Calculations on KAuO (I4/mmm) with r²SCAN yield a shear modulus μ of 16 GPa and a Young's modulus of 41 GPa.
With r²SCAN+U+rVV10, we obtain for the (0001) surface of ZnMn2O6 (P-31m) an E_vac − EF of 7.26 eV.
With r²SCAN, we obtain for TaCoIr (P6_3/mmc) a net spin moment of 0.00 μ_B/atom.
With r²SCAN, harmonic, we obtain for Ti3AuN (Pm-3m) a frequency of the lowest-lying optic mode at the Brillouin-zone centre (r²SCAN, imaginary taken as negative) of 135 cm^-1, a highest Γ-point phonon frequency without LO-TO splitting (r2SCAN) of 641 cm^-1, a min. cell-doubling phonon freq. (r2SCAN, imaginary as negative) of 54 cm^-1, a largest imaginary phonon frequency (r2SCAN, given as negative, 0 if none) of 0 cm^-1, an ω_max (r2SCAN) of 641 cm^-1 and an average phonon frequency (r2SCAN) of 268 cm^-1.
With r²SCAN, we obtain for Ti3C2 (P-3m1) a calculated density of 4.61 g/cm^3, an E_coh of 6.70 eV per atom and a N(EF) of 0.59 per eV per atom.
Calculations on rutile ferrous fluoride (P4_2/mnm) with r²SCAN+U yield an average volume per atom of 12.3 A^3/atom. As measured, FeF2 (P42/mnm) has a volume of 12.16 Å³/atom (diffraction).
With r²SCAN+U, we obtain for Sr16Co7GeTe8O48 (P-1) an average volume per atom of 12.8 A^3/atom.
With r²SCAN, we obtain for interstitial F in HfMoC2 (R3m) an excess volume of the cell with one added F atom over the pristine cell of 13.9 Å^3 and a change in total magnetic moment of the cell on adding one F atom of 0.00 μ_B.
With HSE06, we obtain for Cu2MgIn2S5 (I-42d) a theoretical minimum direct band gap of 1.60 eV and a theoretical SOC-corrected band gap of 1.59 eV.
With r²SCAN, we obtain for HfNbAlC (P-3m1) an elongation of the equilibrium crystal shape of 1.14, a flatness of the equilibrium crystal habit of 1, a Wulff area fraction of the main facet family of 41 %, a mean specific surface energy of the Wulff polyhedron of 2.20 J m⁻², an E_f of a 5 nm nanoparticle of -0.398 eV per atom and a Wadell sphericity of the Wulff polyhedron of 0.93.
With r²SCAN+rVV10, we obtain for IrTaO4 (I4_1md) an average volume per atom of 11.3 A^3/atom.
With r²SCAN+rVV10, we obtain for the (211) face of TaRuB (Pmma) a surface energy of 3.45 J m⁻².